GaTi<sub>3</sub>H (space group Pm-3m) by r²SCAN -> volume 13.1 A^3/atom
TiMnIr2 (space group Fm-3m) by r²SCAN -> volume 14.5 A^3/atom
Bi2PdIrO8 (space group P2/m) by r²SCAN -> volume 13.1 A^3/atom
Cu3SeCl2 (space group Cc) by r²SCAN -> volume 19.9 A^3/atom
PuMgNaCl<sub>6</sub> (space group P-31c) by r2SCAN+rVV10 -> volume 25.8 A^3/atom
Sn5Te4Se (space group I4/mmm) by r2SCAN+rVV10 -> volume 30.8 A^3/atom
PtSrGeSi<sub>2</sub> (space group I4mm) by r²SCAN -> volume 19.2 A^3/atom
KZn(HPO4)(H2PO4)·H2O (space group P-1) by r²SCAN -> volume 11.2 A^3/atom [expt.: volume 11.41 Å³/atom (298 K, diffraction)]
PtRhCoNb (space group Pmmm) by r²SCAN -> volume 14.2 A^3/atom
HfNi5Pt6 (space group Cmmm) by r²SCAN -> volume 13.8 A^3/atom
Ga<sub>2</sub>Sr<sub>2</sub>Ge<sub>3</sub> (space group Cmcm) by r²SCAN -> volume 23.8 A^3/atom
SrPdAl3 (space group I4mm) by r²SCAN -> volume 20.9 A^3/atom
NiCoHf<sub>4</sub>P<sub>2</sub> (space group Pm) by r²SCAN -> volume 16.1 A^3/atom
PaCs<sub>2</sub>O<sub>4</sub> (space group I4/mmm) by r²SCAN -> volume 21.4 A^3/atom
NbYON<sub>2</sub> (space group Pmc2<sub>1</sub>) by r²SCAN -> volume 12.4 A^3/atom
Rb4BeSb2 (space group R-3m) by r2SCAN+rVV10 -> volume 44.1 A^3/atom
Cd3O2 (space group Cc) by r²SCAN -> volume 16.6 A^3/atom
Au<sub>3</sub>Ho<sub>3</sub>Sb<sub>4</sub> (space group I-43d) by r²SCAN -> volume 23.9 A^3/atom
Sc<sub>6</sub>CS<sub>2</sub> (space group P2<sub>1</sub>/c) by r²SCAN -> volume 18.7 A^3/atom
Mn<sub>17</sub>Hf<sub>2</sub> (space group P1) by r²SCAN -> volume 14.7 A^3/atom
Lu<sub>6</sub>Si<sub>4</sub>O<sub>17</sub> (space group P2/c) by r²SCAN -> volume 12.7 A^3/atom
Fe<sub>3</sub>ScGe<sub>2</sub> (space group P6/mmm) by r²SCAN -> volume 14.5 A^3/atom
AlAgCu (space group I4mm) by r²SCAN -> volume 14.3 A^3/atom
BePdLaN (space group P4/nmm) by r²SCAN -> volume 15.2 A^3/atom
VCr<sub>3</sub>Li<sub>4</sub>O<sub>8</sub> (space group P2/m) by r2SCAN+U -> volume 8.8 A^3/atom
BiLa<sub>5</sub>Te<sub>4</sub> (space group I4/mmm) by r2SCAN+rVV10 -> volume 34.2 A^3/atom
Sn<sub>3</sub>ZrF<sub>10</sub> (space group Cmcm) by r²SCAN -> volume 14.9 A^3/atom
Sn<sub>3</sub>CuRu<sub>2</sub>Mg<sub>3</sub> (space group P-62m) by r²SCAN -> volume 17.4 A^3/atom
Pt<sub>2</sub>SrGe<sub>2</sub> (space group P4/nmm) by r²SCAN -> volume 19.7 A^3/atom
Ru<sub>2</sub>Mg<sub>5</sub>Ce (space group P4<sub>2</sub>/ncm) by r²SCAN -> volume 20.8 A^3/atom
ordered K<sub>0.25</sub>Na<sub>0.75</sub>CdF<sub>3</sub> (space group Im-3) by r²SCAN -> volume 14.8 A^3/atom
Cr4ZnGeN2 (space group P-6m2) by r²SCAN -> volume 11.7 A^3/atom